Calculated properties

crystal; space group; case; method; remark; result; experimental value
MnPt2Ni5; Cmmm, No. 65; -; LDA; -; magnetic moment 0.80 μB/atom; -
C3I3Sb3; R-3c, No. 167; at a pressure of 3 GPa; r²SCAN+D3(BJ); -; hole mass (harmonic mean over directions) 0.737 m_e; -
PdCoNi2Si8; R-3m; at 6 GPa; MS-PBEl; -; theoretical band gap 0.00 eV; -
CoCrCl6; R-3; -; HSE03; -; magnetic moment 0.12 μB/atom; -
MnFe5Co6; Cmmm, No. 65; -; PBEsol+DMFT; -; "largest lasting moment of a d shell in the paramagnet 1.528 μB; largest instantaneous moment of a d shell 2.371 μB; mass enhancement of the quasiparticles 2.631"; -
Sn6Si3C; R3m, No. 160; -; PET-MAD-S 1.6 (machine-learned potential); -; lowest optical phonon at the zone centre (negative if imaginary) 29.67 cm⁻¹; -
Y2Zr2Se7; C2/m; -; r²SCAN; -; volume 32.4 Å³/atom; -
D0a NbNi3; -; [010], [100] shear strain component = +1.5%; LDA; -; density of states within about 0.2 eV of the Fermi level 0.650 states/eV per atom; -
RbIrS2; P6_3/mmc, No. 194; -; GGA-PBEsol; -; elastic Debye temperature 300.4 K; -
Nb3Sn2; P4/mbm; -; TASK; -; density of states within about 0.2 eV of the Fermi level 0.635 states/eV per atom; -
Rb2SnSe2O8; R-3m, No. 166; -; HSE; -; bulk modulus 37 GPa; -
Rb2SnClBr5; I4mm, No. 107; -; vdW-DF; -; theoretical band gap 0.94 eV; -
InGa5P6; Pmm2, No. 25; [100], [010] shear strain component = +0.75%; GGA-PBEsol; doubtful; electron effective mass 0.19 m_e; -
Cd2SnO4; Fddd, No. 70; -; GGA-PBEsol; -; "median energy of the optical transitions 5.244 eV; hole mass (harmonic mean over directions) 2.712 m_e"; -
MnCo15; Pm-3m, No. 221; -; GGA-PBEsol; -; magnetic moment 1.80 μB/atom; -
Cr5NiSe8; P2/m, No. 10; -; HSE; doubtful; magnetic moment 1.00 μB/atom; -
ScNbRuIn; P4mm, No. 99; [100] axis strained uniaxially by +1.6%; WC; -; "density of states within about 0.2 eV of the Fermi level 0.823 states/eV per atom; mean Fermi velocity 2.321 10⁵ m/s"; -
Zr3PtS6Se2; P3m1; -; mTASK; -; theoretical smallest direct gap 1.645 eV; -
TlFeSe2; C2/m, No. 12; [010] axis strained uniaxially by -3%; vdW-DF; "not the ground state; doubtful"; density of states within about 0.2 eV of the Fermi level 0.729 states/eV per atom; -
CsAlSe2; C2/c, No. 15; cell parameters taken from CsGaSe2; SevenNet-l3i5+D3(BJ) (machine-learned potential); -; "shear modulus (Hill average) 6.34 GPa; Young's modulus (Hill average) 16.29 GPa; Poisson's ratio (Hill average) 0.284; longitudinal speed of sound in a polycrystal 2.334 km/s; transverse speed of sound in a polycrystal 1.281 km/s; elastic Debye temperature 131.1 K"; -
β-TeO2; Pbca, No. 61; -; AK13; -; hole mass (harmonic mean over directions) 1.041 m_e; -
Ge2Sn4Se5Te; P3m1; +4.5% shear strain between [1-100] and [11-20]; N12; -; theoretical band gap 0.00 eV; -
Hf6Co4Cu5Au; Amm2, No. 38; -; HSE; -; theoretical band gap 0.00 eV; -
PuOs2Si2; I4/mmm, No. 139; -; HSE; -; "density of states within about 0.2 eV of the Fermi level 0.377 states/eV per atom; spin polarisation near the Fermi level -2.22 %; largest spin moment on one atom 4.857 μB"; -
NbSeS; P-3m1, No. 164; 12% unlike-species pairs, P-3m1 ordering; MACE-MPA-0 (machine-learned potential); doubtful: it includes the strain energy of another functional's geometry; energy relative to the P-3m1 order with 25% unlike pairs 4.722 meV/atom; -
CBrF3; Cmc21; -; RS-DDH; -; theoretical band gap 9.37 eV; -
Ba3Cr2O8; R-3m, No. 166; +1.5% biaxial strain parallel to (10-10); r²SCAN; doubtful: the cells may differ in a second way, such as a distortion that only some of them made, so their differences needn't come from the stated change; "largest spin moment on one atom 0.752 μB; energy relative to the unstrained cell -3.113 meV/atom"; -
ordered InP0.5Sb0.5; Pmc2_1, No. 26; -; HSE; -; volume 30.0 Å³/atom; -
beta-CuCNS; R3m, No. 160; [11-20] axis strained uniaxially by -0.8%; DSH; -; theoretical band gap 4.68 eV; unstrained CuCNS (beta, hexagonal (rhombohedral), R3m): band gap = 3.6 eV (powder, UV-visible absorption)
Fe3PdNi12; P4/mmm, No. 123; -; r²SCAN; -; "density of states within about 0.4 eV of the Fermi level 0.735 states/eV per atom; spin polarisation near the Fermi level -59.87 %; shear modulus (Hill average) 98.92 GPa; Young's modulus (Hill average) 256.2 GPa; elastic constant C11 289.5 GPa; elastic constant C12 172.5 GPa"; -
TiPo; P6_3/mmc, No. 194; -; rev-vdW-DF2; -; mean Fermi velocity 1.237 10⁵ m/s; -
Sr2NiO3Br; P4/nmm, No. 129; -; GGA-PBEsol; -; bulk modulus 37 GPa; -